First-principles data

| compound | symmetry | system | functional | result | experimental value |
|---|---|---|---|---|---|
| SrSiP2 | I-42d | - | GGA-PBE | calculated Eg 1.3 eV | - |
| Cs2MgI2Cl2 | I4/mmm | - | r2SCAN+rVV10 | formation energy -2.0 eV atom⁻¹ | - |
| PtGeTe | Pca21, no. 29 | - | r2SCAN meta-GGA | volume 21 A^3/atom | - |
| sulvanite-type copper tantalum telluride | - | - | r2SCAN meta-GGA | volume 26 A^3/atom | - |
| NaAs3O4Cl2 | P1, no. 1 | - | r2SCAN+rVV10 | D_calc 3.82 g cm⁻³; energy above the convex hull of competing phases 45 meV atom⁻¹; atomization energy per atom 3.81 eV atom⁻¹ | - |
| MoCoB | Pnma, no. 62 | compare: mixture | BEEF-vdW against the same mixture | ΔE vs. competing-phase mixture (BEEF-vdW) -12 meV atom⁻¹ | - |
| Tl4SrV2O8 | I41/a, no. 88 | - | r2SCAN meta-GGA | high-frequency dielectric constant ε∞ 4.64 | - |
| Ac2SiO4Se | Pbcm, no. 57 | - | HSE06 hybrid DFT | calculated Eg 3.8 eV | - |
| CaMg2 | Fd-3m, no. 227 | - | GGA-PBEsol | electrical resistivity of a square nanowire 8 nm wide at 300 K 27.8 uOhm cm | - |
| MgAgBi | F-43m, no. 216 | - | r2SCAN+rVV10 | volume 24 A^3/atom | - |
| Nb4NiP | P4/mcc, no. 124 | - | r2SCAN, from the Fermi surface | average plasma frequency 2.95 eV | - |
| HgCdO2 | C2/m, no. 12 | - | optB86b-vdW | volume 16 A^3/atom | volume 15.04 Å³/atom (diffraction) |
| LiMnS2 | P21/c, no. 14 | - | r2SCAN meta-GGA | formation energy -1.2 eV atom⁻¹ | - |
| Pt3CdIn5 | P3m1, no. 156 | - | r2SCAN meta-GGA | net magnetic moment μ 0.0 Bohr magnetons per atom | - |
| Ca3Rh(CN)3 | P63/m, no. 176 | temperature: 300 | r2SCAN meta-GGA | largest eigenvalue of κ_lat (r2SCAN, phonon BTE, T = 300 K) 2.54 W/mK; minimum principal component of κph(300 K) from the BTE at the r²SCAN level 1.45 W/mK; r2SCAN Boltzmann-transport lattice thermal conductivity anisotropy (highest/lowest direction) at 300 K 1.75; Tr(κL)/3 of the isotopically pure material at 300 K (BTE, r2SCAN functional) 1.82 W/mK; relative coherence contribution to the lattice thermal conductivity at 300 K (r2SCAN) 18 %; four-phonon contribution to the total scattering rate of heat-carrying phonons at 300 K (BTE, r2SCAN) 28 % | - |
| CuHg2 | P4/mmm, no. 123 | - | r2SCAN+rVV10, for the best-conducting or the mean polarisation | lowest plasmon resonance energy (max-conductivity or avg. polarization) 8.48 eV | - |